Simulation summary

formula & space group & case & theory & remark & result & expt. \\
\hline
Pt2Ta5Zr & P-4m2, #115 & on the lattice of TiTa5Pt2 & HSE06 & - & calculated band-gap energy 0.00 eV & - \\
orthorhombic caesium lead bromide & - & +0.8% uniaxial strain along [001] & PBEsol & without LO-TO splitting & highest phonon wavenumber at q = 0 (without LO–TO splitting) 145 cm^-1 & - \\
selenious anhydride & P2_12_12_1, #19 & - & rVV10 & - & enthalpy of formation -0.77 eV/atom & SeO2 (P42/mbc): formation enthalpy -230 kJ/mol (298 K) \\
Mg2V2O7 & C2/m & -1% biaxial strain in the (100) plane & LDA & - & strain energy E_s 1.285 meV per atom; mean in-plane stress σ_∥ (positive = tensile) -1.752 GPa & - \\
Hf2N2TiV & Pm, #6 & - & PBEsol & - & enthalpy of formation -1.24 eV/atom & - \\
RuAlCl6 & R-3m & -2% uniaxial strain along [0001] & sX-LDA & not the ground state & magnetization M 0.00 μB/atom & - \\
Cs2SnHgCl6 & R-3 & on the lattice of Cs2SnHgBr6 & PET-OMAD-S (machine-learned potential) & without LO-TO splitting & highest phonon wavenumber at q = 0 (without LO–TO splitting) 164 cm^-1 & - \\
BiI6InRb2 & R-3, #148 & on the lattice of Cs2InBiI6 & PBEsol+D3(BJ) & - & calculated band-gap energy 1.05 eV & - \\
Na2SSb2SeTe2 & P1, #1 & - & PBEsol & - & bulk modulus B_0 22 GPa & - \\
C3Si2 & I-4m2, #119 & at 10 GPa & PBEsol & without LO-TO splitting & highest phonon wavenumber at q = 0 (without LO–TO splitting) 1044 cm^-1 & - \\
BeO4Zn3 & I-42m, #121 & at 7.5 GPa & HSE06 & - & lowest zone-center optical phonon frequency (negative if imaginary) 149.0 cm^-1 & - \\
Mo3S3Se2Te & Cm, #8 & -1.5% biaxial strain in the (001) plane & r2SCAN+D3(BJ) & - & maximum first-shell bond length around sulfur 2.406 angstrom; ε_zz (z normal to the (001) plane) 0.914 % & - \\
Mg3Se4Sn & I-42m, #121 & - & LDA & - & hole effective mass (harmonic mean over directions) 0.716 m_0 & - \\
HgMgTe4Zn2 & P-4m2, #115 & - & PBEsol & doubtful & static relative permittivity 12.9 & - \\
S2Sb2SnTe2 & R3m, #160 & - & LDA & without LO-TO splitting & highest phonon wavenumber at q = 0 (without LO–TO splitting) 235 cm^-1 & - \\
GePt2SiTi2 & R3m, #160 & -3% biaxial strain in the (0001) plane, other dimensions held & r2SCAN & without LO-TO splitting & highest phonon wavenumber at q = 0 (without LO–TO splitting) 356 cm^-1 & - \\
Ba2TeI2 & R-3m & - & PBE0+SOC & - & calculated band-gap energy 3.80 eV & - \\
Cd5MgS2Te4 & P3m1, #156 & at 6 GPa & r2SCAN & - & a-axis lattice constant 4.302 angstrom; unit-cell edge length c 21.15 angstrom; density 5.685 g/cm3; mean distance to the closest neighbouring atom 2.583 angstrom & - \\
NbPd2 & Immm & - & rVV10 & - & average volume per atom 16.4 Å³/atom & - \\
Al5InP4Sb2 & P3m1, #156 & - & PET-MAD-S 1.6 (machine-learned potential) & - & elastic constant C44 30.92 GPa; Poisson's ratio (Voigt–Reuss–Hill average) 0.284; calculated Vickers hardness (empirical relation) 5.041 GPa; polycrystalline longitudinal sound velocity 5.576 km s⁻¹; shear sound speed (polycrystalline) 3.061 km s⁻¹; Debye temperature (elastic) 352.4 K & - \\
Al3HfMnTiZr & P3m1, #156 & - & mBEEF & doubtful & enthalpy of formation -0.35 eV/atom & - \\
LiLuNiSn & F-43m & +2% biaxial strain in the (001) plane & r2SCAN & - & average volume per atom 17.0 Å³/atom & - \\
O6OsSr2 & P-3, #147 & - & PBEsol & - & lowest zone-center optical phonon frequency (negative if imaginary) 102.4 cm^-1 & - \\
CaO4Zn3 & R-3m, #166 & - & r2SCAN & - & density 5.832 g/cm3; mean distance to the closest neighbouring atom 2.186 angstrom; a-axis lattice constant 3.135 angstrom; unit-cell edge length c 30.13 angstrom; Ca-site bond length averaged over the 6 nearest neighbours 2.305 angstrom & - \\
Au3CuMg2Y2 & I4mm, #107 & - & r2SCAN & - & density 9.201 g/cm3; mean distance to the closest neighbouring atom 2.895 angstrom; a-axis lattice constant 4.826 angstrom; unit-cell edge length c 13.65 angstrom; Cu-site bond length averaged over the 9 nearest neighbours 2.953 angstrom & - \\
HfNb2Ti3N6 & P312 & - & HSE06 & - & enthalpy of formation -1.31 eV/atom & - \\
FePt2Ni & Cmmm & - & PBEsol+SOC & - & electronic DOS in a window of about ±0.4 eV centered on the Fermi energy 1.011 states/eV per atom; largest local magnetic moment (spin contribution) 3.135 Bohr magnetons; largest absolute orbital contribution to an atom's magnetic moment 0.086 Bohr magnetons & - \\
CoCuW & Imm2, #44 & on the lattice of WCoPt & HISS & - & calculated band-gap energy 0.00 eV & - \\
ruthenium diselenide & P4_2/mnm, #136 & - & GAM & - & average volume per atom 21.3 Å³/atom & RuSe2 (Pa-3): volume 17.41 Å³/atom (diffraction) \\
BaCdPb & P6_3/mmc, #194 & - & r2SCAN+SOC & - & calculated band-gap energy 0.00 eV & - \\
BeHgZnS3 & Imm2 & +1.5% biaxial strain in the (100) plane & r2SCAN+D4 & - & lowest zone-center optical phonon frequency (negative if imaginary) 32.55 cm^-1; mean electronic dielectric constant ε_∞ 6.307; polarization-averaged long-wavelength refractive index 2.511 & - \\
Ti2V & P-3m1 & - & r2SCAN & - & basal-plane resistivity scaling figure of merit (ρ_0λ) 7.431 10⁻¹⁶ Ω m²; ρλ figure of merit for c-axis transport 5.120 10⁻¹⁶ Ω m² & - \\